LDA predicts that ZrCu2Ga (space group Fm-3m, cubic) (remark: without LO-TO splitting) has a highest Γ-point phonon frequency of 219 cm^-1. PBEsol predicts that AlB2-type MnB2 (+1.5% uniaxial strain along [1-100], other dimensions held) has a net magnetization of 0.00 μB/atom. Experimentally, unstrained MnB2 (AlB2 type, P6/mmm) has a saturation moment per atom of 0.0833 μB (bulk magnetic measurements). HSE06 predicts that BaEuRu2Ir2Ge4 (space group C222, orthorhombic) has a heat of formation of -0.69 eV/atom. HSE06 gives ZrAuAl (space group P-6m2, hexagonal) a wavenumber of the lowest-lying optical phonon at the Brillouin zone centre (negative if imaginary) of 94.81 cm^-1. PBEsol gives SiO2 (space group Ibam, orthorhombic) an average volume per atom of 13.4 A^3/atom. Experiment gives SiO2 (P3121) a volume of 12.58 Å³/atom (diffraction). rVV10 predicts that ordered Al0.5In0.5SiS3 (space group Cm, monoclinic) has an average volume per atom of 21.6 A^3/atom. rVV10 gives Sn3STe4Se (space group P1, triclinic) a DOS within ~0.4 eV of E_F of 0.559 states/eV per atom, a largest normal-mode wavenumber at the simulation cell's Brillouin-zone center of 214.2 cm^-1 and an E_mix (ref. Sn3SSe5 and Sn3STe5, both R3) of 3.926 meV atom⁻¹. PET-OMAD-S (machine-learned potential) gives Ta4Nb2C3 (space group P3m1, trigonal) a wavenumber of the lowest-lying optical phonon at the Brillouin zone centre (negative if imaginary) of 41.20 cm^-1. r²SCAN predicts that H-phase Ti2AlN (+0.5% biaxial strain in the (0001) plane) has a calculated band-gap energy of 0.00 eV. As measured, unstrained Ti2AlN (MAX phase, P63/mmc) has a band gap of 0 eV (a metal, no gap). LDA predicts that In4NAs2P (space group R3m, rhombohedral) has an average volume per atom of 23.6 A^3/atom. r²SCAN gives ScAsO3 (space group R3m, rhombohedral) (remark: doubtful) a Tr(κ_L)/3 at room temperature of 11.45 W/mK, a lattice contribution to the thermal conductivity normal to the c axis at room temperature of 12.75 W/mK, a lattice contribution to the c-axis thermal conductivity at room temperature of 8.835 W/mK and a Tr(κ_L)/3 at room temperature with zero isotopic mass variance of 11.45 W/mK. r²SCAN predicts that V2AlZn5 (space group C222, orthorhombic) (remark: doubtful: the cell and its end members may not have kept one structure) has an E_mix (ref. VAl3 and VZn3, both I4/mmm) of 9.659 meV atom⁻¹. r²SCAN gives Cu2ScAlSe4 (space group I-42m) (+1% biaxial strain in the (001) plane) a unit cell dimension a of 5.818 angstrom, a lattice parameter c of 10.86 angstrom, a density of 4.654 g cm⁻³, a mean nearest-neighbour (NN) spacing of 2.434 angstrom, a shortest Sc nearest-neighbour distance of 2.594 angstrom and a maximum first-shell bond length around scandium of 2.594 angstrom. MACE-MPA-0 (machine-learned potential) gives Li2CuVS3Se (space group Cm, monoclinic) a Hill shear modulus of 9.42 GPa, an aggregate Young's modulus Y (VRH) of 23.58 GPa, a largest normal-mode wavenumber at the simulation cell's Brillouin-zone center of 464.5 cm^-1, an E_mix (ref. Cu3VS3Se and Li3VS3Se, both R3m) of 14.30 meV atom⁻¹, a Poisson's ratio ν_H in the Hill approximation of 0.251 and a polycrystalline P-wave velocity of 3.378 km s⁻¹. PBEsol gives half-Heusler YNiSb (-1.2% biaxial strain in the (001) plane) (remark: without LO-TO splitting) a highest Γ-point phonon frequency of 212 cm^-1. PBEsol gives VPd7 (space group I4/mmm, tetragonal) (+1% uniaxial strain along [110]) an average volume per atom of 14.3 A^3/atom.